| Compound | Symmetry | Case | Theory | Result | observed |
|---|---|---|---|---|---|
| ScAg2Ga | Fm-3m, No. 225 | - | r²SCAN+rVV10 | magnetic moment 0.00 μB/atom | - |
| Li5NbO4 | Pmmn, No. 59 | - | DFT-r2SCAN | volume 10.6 Å³/atom | - |
| CaLaTiNbO6 | Cc, No. 9 | double counting: fixed, bands: pbesol, kelvin: 600 | PBEsol+DMFT at 600 K with a fixed double counting, paramagnetic | paramagnet's gap by DMFT 0.0 eV; mass enhancement by DMFT 1.52; electronic heat capacity coefficient γ by DMFT, per formula unit 18.2 mJ/(mol K²); paramagnet's largest lasting local moment along one axis by DMFT 0.38 μB; largest instantaneous local moment along one axis by DMFT 1.54 μB | - |
| Be6AsP3 | P-3m1 | (10-10) surface | DFT-r2SCAN | surface energy 0.48 J/m2 | - |
| ZrSeS | P3m1, No. 156 | - | r²SCANh | calculated band gap 1.51 eV | ZrSeS (P-3m1): band gap 1.46 eV (single crystal, n-type, approximate) |
| K7P3 | P63/mmc | - | HSE06 with spin-orbit coupling | excess of the least direct gap over the band gap by HSE06 with spin-orbit coupling 0.00 eV; narrowing of HSE06's band gap by spin-orbit coupling 0.02 eV | - |
| calcium manganese oxide (CaMnO3) | Pnma, No. 62 | (100)-oriented surface | r²SCAN+U | surface energy 1.39 J/m2 | - |
| Pt2Au2ZrO5 | Pm, No. 6 | - | DFT-r2SCAN | formation energy -1.34 eV/atom | - |
| Ba4TiIr2O12 | P6_3mc, No. 186 | - | DFT-HSE06 | calculated band gap 1.92 eV | - |
| Lu2Sc6AlN9 | R-3, No. 148 | - | DFT-HSE06 | formation energy -1.86 eV/atom | - |
| Sr4HfSiO8 | Cmmm, No. 65 | - | DFT-r2SCAN | density 6.08 g/cm³; energy above competing phases 101 meV/atom; cohesive energy 6.20 eV/atom | - |
| PdAs4 | P2_1/c, No. 14 | - | DFT-r2SCAN | magnetic moment 0.00 μB/atom | - |
| Ba2Hg6Sc3CrRu4O24 | R-3, No. 148 | - | r²SCAN+rVV10 | gain of a non-collinear order over the lowest collinear one 3.3 meV per magnetic atom; gain of a non-collinear order with the crystal held 3.1 meV per magnetic atom; gain of the lowest order found, collinear or not, over the try's own 3.3 meV per magnetic atom; angle between the nearest spins that lie on no one line 138 °; net moment per magnetic atom with spins free to turn 0.14 μB; magnetisation with spins free to turn 0.02 T | - |
| orthorhombic BeSiN2 | Pna21 | - | diffusion Monte Carlo on cohesion (with LDA's fixed nodes, against r²SCAN) | correction by diffusion Monte Carlo to the cohesive energy -0.01 eV per atom | - |
| Zr2Ir3Pt3 | Pmmm, No. 47 | - | DFT-PBEsol | formation energy -0.89 eV/atom | - |
| LiNbO3-type magnesium metagermanate | - | - | DD-RSH-CAM with spin-orbit coupling | calculated band gap 6.14 eV | MgGeO3 (Pbca): optical gap 5.68 eV (polycrystal, 295 K, diffuse reflectance) |
| ScInSe3 | I4mm | - | r²SCAN+rVV10 | magnetic moment 0.00 μB/atom | - |
| PtVSbS6 | P2/m | - | r²SCAN+rVV10 | density 5.04 g/cm³; energy above competing phases 15 meV/atom; cohesive energy 4.17 eV/atom | - |
| BaGa2GeTe5 | P2_1, No. 4 | - | DFT-r2SCAN | formation energy -0.69 eV/atom | - |
| NaMgScWO6 | R3 | - | DFT-r2SCAN | bulk modulus 151 GPa | - |
| (112)-oriented Co6AlGe surface | P4/mmm, No. 123 | - | DFT-r2SCAN | work function 4.89 eV | - |
| InNbF8 | I4/m | - | r²SCAN+rVV10 | density 2.67 g/cm³; cohesive energy 4.60 eV/atom | - |
| TeO3 | R-3c | - | r²SCAN+rVV10 | shear modulus 117 GPa; Young's modulus 265 GPa | - |
| Ti4Ta | P-1, No. 2 | - | DFT-r2SCAN | density 6.99 g/cm³; energy above competing phases 97 meV/atom; cohesive energy 5.24 eV/atom; states at Fermi level 1.26 per eV per atom | - |